First-principles data

## Pt3Ni3Sn2 in P-4m2
vdW-DF-cx results
remark: doubtful
density of states within about 0.2 eV of the Fermi energy: 0.400 states/eV per atom

## B6N5P in R3, -2.4% biaxial strain in the (0001) plane
HSE06@PBE results
calculated lowest direct bandgap: 4.788 eV

## B3 titanium(III) nitride
PBEsol results
density of states within about 0.2 eV of the Fermi energy: 0.433 states/eV per atom
mean magnitude of the group velocity on the Fermi surface: 5.060 10⁵ m/s

## IrCoSi in Pm
r2SCAN+rVV10 results
remark: doubtful
cell volume per atom: 12.2 Å3/atom

## HfSn3O8 in Pmmm
PBE results
remark: doubtful: the differences between the cells may be largely numerical noise or rounding
conduction-band effective mass: 0.24 m₀

## Co2Ag3 in R-3m
PBEsol results
net magnetization: 0.69 μ_B/atom

## cubic Laves phase ThIr2
PBEsol results
cell length a: 7.617 angstrom
ρ: 18.53 g/cc
mean NN distance: 2.848 angstrom
experiment: a = 7.664 Å (C15)

## AlInAs2 in P3m1
PBE results
density of states within about 0.4 eV of the Fermi energy: 0.210 states/eV per atom

## VSe2 (vanadium(IV) selenide), 2D slab, uniaxial Δa/a0 = +0.5%, with a the shortest lattice vector
PBEsol results
remark: not the ground state
strain-induced change in total energy: 0.152 meV atom⁻¹
in-plane uniaxial stress (+ tensile, − compressive): 0.395 N/m

## B20 CoSi in P213, -0.5% biaxial strain in the (001) plane
PBEsol results
strain-induced change in total energy: 0.819 meV atom⁻¹
⟨σ∥⟩ (tension positive): -2.249 GPa

## Sc6Se2Te7 in C2/m
r2SCAN+rVV10 results
hole conductivity effective mass (directional harmonic mean): 0.313 m₀

## cubic Laves phase Au2Pb
r2SCAN results
Poisson's ratio from the Hill-averaged bulk and shear moduli: 0.403
longitudinal wave speed cL in a polycrystal: 2.831 km/s
isotropic aggregate VS: 1.142 km/s
θD^el: 137.7 K
experiment: Au2Pb (low-temperature primitive orthorhombic, Pbcn): Debye temperature = 133 K (calorimetric, low-temperature heat capacity)

## CsMgBi in P4/nmm
r2SCAN results
cell volume per atom: 38.7 Å3/atom

## LaNi2Ge2 in I4/mmm
PBE results
cell volume per atom: 17.9 Å3/atom

## SnSi4Ge5 in I-4m2, +1% [001] uniaxial strain
PET-OMAD-S (machine-learned potential) results
cell volume per atom: 22.6 Å3/atom

## Ge2OF2 in C2/m
r2SCAN+rVV10 results
formation energy per atom: -1.86 eV per atom